Computed values

Calculations on SnCrNaS$_4$ [#6] with r2SCAN yield a splitting between the top valence band and the next same-spin band of 0.09 eV.
Calculations on Mn(OH)F [R3m] with r2SCAN+U+rVV10 yield a distance between the nearest oxygen and hydrogen atoms of 0.98 Å, a distance between the nearest hydrogen and fluorine atoms of 1.71 Å and a distance between the nearest manganese and oxygen atoms of 2.11 Å.
With r2SCAN+U, we obtain for KCe(CO3)2 [No. 15] a Ce magnetic moment of 0.95 μ_B.
Calculations on Sc$_2$DyK$_3$Te$_6$ [#12] with HSE06 (remark: 4f levels left out) yield a computed direct gap E$_g$^dir of 2.41 eV, a computed band-gap energy (incl. SOC) of 1.38 eV and a computed smallest direct gap including spin–orbit coupling (SOC) of 2.12 eV.
Calculations on YLa$_3$Se$_6$ [#14] with r2SCAN+rVV10 yield an electric field gradient V$_{zz}$ at Y of -3.37 ×10²¹ V/m² and an EFG asymmetry (Y) of 0.26.
Experiment gives CsICl2 (R-3m) a refractive index of 1.611 (at 589 nm, in the basal plane, grain immersion in white light) and a refractive index of 2.15 (at 589 nm, along c). Calculations on CsICl$_2$ [#166] with r2SCAN+rVV10 shifted to the HSE06 gap yield an ordinary refractive index at 589 nm of 1.72 and a RI at 589 nm (along c) of 2.46.
Calculations on Mg$_4$As$_2$O [#139] with HSE06 yield a computed energy gap of 1.8 eV.
With r2SCAN, we obtain for Ag$_6$LaSi$_2$ [#123] an average partial charge on lanthanum by Bader partitioning of 1.55 e, an average partial charge on silver by Bader partitioning of -0.14 e and an average partial charge on silicon by Bader partitioning of -0.35 e.